Computed values

Sc2SnN3 in Immm; PET-OMAD-S (machine-learned potential) (remark: without LO-TO splitting); top zone-centre optical mode: 504 1/cm
CuPd2 in I4/mmm; r²SCAN (remark: without LO-TO splitting); top zone-centre optical mode: 223 1/cm
LiZrAsO5 in C2/c; SevenNet-0 (machine-learned potential) (remark: without LO-TO splitting); top zone-centre optical mode: 880 1/cm
RbAlPH in P63mc, +1.5% biaxial strain in the (0001) plane; LDA (remark: without LO-TO splitting); top zone-centre optical mode: 1678 1/cm
SrPdAuSi2 in I-4m2, +1.2% uniaxial strain along [110]; HSE06 (remark: without LO-TO splitting); top zone-centre optical mode: 337 1/cm
ZrPd2Au in I4/mmm, at 20 GPa; r²SCAN (remark: without LO-TO splitting); top zone-centre optical mode: 215 1/cm
Ta4NbW in C2/m, +0.8% biaxial strain in the (010) plane; r²SCAN (remark: without LO-TO splitting); top zone-centre optical mode: 206 1/cm
PbHg4S4Se in R3m, on the lattice of CdHg4S4Se; PET-OMAD-S (machine-learned potential) (remark: without LO-TO splitting); top zone-centre optical mode: 279 1/cm
TiIn4N5 in I-4m2; HSE06 (remark: doubtful: a missing or small moment may come from starting with too little spin, or none; without LO-TO splitting); top zone-centre optical mode: 599 1/cm
Sc2InGaO6 in P-3m1, -3% uniaxial strain along [0001], other dimensions held; r²SCAN (remark: without LO-TO splitting); top zone-centre optical mode: 696 1/cm
AgInSn in P63mc; PET-OMat-S (machine-learned potential) (remark: without LO-TO splitting); top zone-centre optical mode: 123 1/cm
TaP in I41md, -2.4% uniaxial strain along [110]; PET-MAD-S 1.6+D3(BJ) (machine-learned potential) (remark: without LO-TO splitting); top zone-centre optical mode: 410 1/cm [experiment: unstrained TaP (non-centrosymmetric body-centred tetragonal (NbAs type), I41md): highest zone-centre phonon 410.9 cm⁻¹ (single crystal, 300 K, polarized micro-Raman)]